Computed values

mBJ run on carbon dioxide-III, under an applied pressure of 2 GPa finished: calculated lowest direct band-gap energy E_dir = 9.614 eV
HSE06+D3(BJ) run on C20H12F2N4O4 (Cc, #9) (remark: doubtful: the cells may differ in a second way, such as a distortion that only some of them made, so their differences needn't come from the stated change) finished: calculated lowest direct band-gap energy E_dir = 2.317 eV, hole effective mass (harmonic mean over directions) = 7.163 mₑ
DFT-LDA run on C2H6Cl2SO (P21, #4), under an applied pressure of 2 GPa finished: calculated lowest direct band-gap energy E_dir = 2.445 eV
HSE06 hybrid DFT run on SrB2S4 (Cccm, #66) finished: calculated lowest direct band-gap energy E_dir = 3.524 eV, energy relative to the R-3 phase = -25.51 meV/atom
HSE06 hybrid DFT run on BaSrIn4O8 (Pm, #6), under an applied pressure of 4 GPa finished: calculated lowest direct band-gap energy E_dir = 3.888 eV
r2SCAN+rVV10 run on C7H5IO2 (P21, #4) finished: calculated lowest direct band-gap energy E_dir = 2.426 eV
GGA-PBEsol run on Ti3Si4C7 (R3m, #160) finished: calculated lowest direct band-gap energy E_dir = 1.164 eV
r2SCAN meta-GGA run on anatase (titanium dioxide), -3% biaxial strain parallel to (001), zero out-of-plane strain finished: calculated lowest direct band-gap energy E_dir = 3.059 eV; vs experiment: unstrained TiO2 (anatase, I41/amd): smallest direct gap = 3.98 eV (experiment quoted from earlier work)
r2SCAN+rVV10 run on C6H8N2O3 (C2/c) finished: calculated lowest direct band-gap energy E_dir = 3.442 eV
B1WC run on ScSCl (Pmmn, #59) finished: calculated lowest direct band-gap energy E_dir = 3.136 eV
HSE06 hybrid DFT run on Ga4Al2AsSb5 (C2, #5), (001) in-plane biaxial strain of -0.5% finished: calculated lowest direct band-gap energy E_dir = 1.169 eV, hole effective mass (harmonic mean over directions) = 0.136 mₑ, ΔE vs. the undeformed cell = 0.554 meV/atom, mean in-plane normal stress in the tension-positive convention = -0.571 GPa
DSH run on ZnGa2SnO6 (R3, #146), +3% strain along [11-20], no Poisson relaxation finished: calculated lowest direct band-gap energy E_dir = 4.495 eV
HSE06 hybrid DFT run on Al5As4P (I-4, #82) finished: calculated lowest direct band-gap energy E_dir = 2.608 eV, G_Hill = 45.93 GPa, polycrystalline Young's modulus (Hill) = 115.5 GPa, elastic stiffness c11 = 131.6 GPa, elastic stiffness c12 = 48.47 GPa, elastic stiffness c13 = 58.48 GPa
r2SCAN meta-GGA run on SbInO3 (Pnma, #62) finished: calculated lowest direct band-gap energy E_dir = 2.349 eV
HSE06 hybrid DFT run on Rb2TeO2F4 (I4/m, #87), -0.75% uniaxial strain parallel to [100] finished: calculated lowest direct band-gap energy E_dir = 5.383 eV, median ħω of optical transitions = 14.93 eV, ΔE vs. the undeformed cell = 0.133 meV/atom, applied uniaxial stress (σ > 0 for tension) = -0.102 GPa
DD-r2SCANH run on Rb3NbCO8 (Cm, #8) finished: calculated lowest direct band-gap energy E_dir = 8.190 eV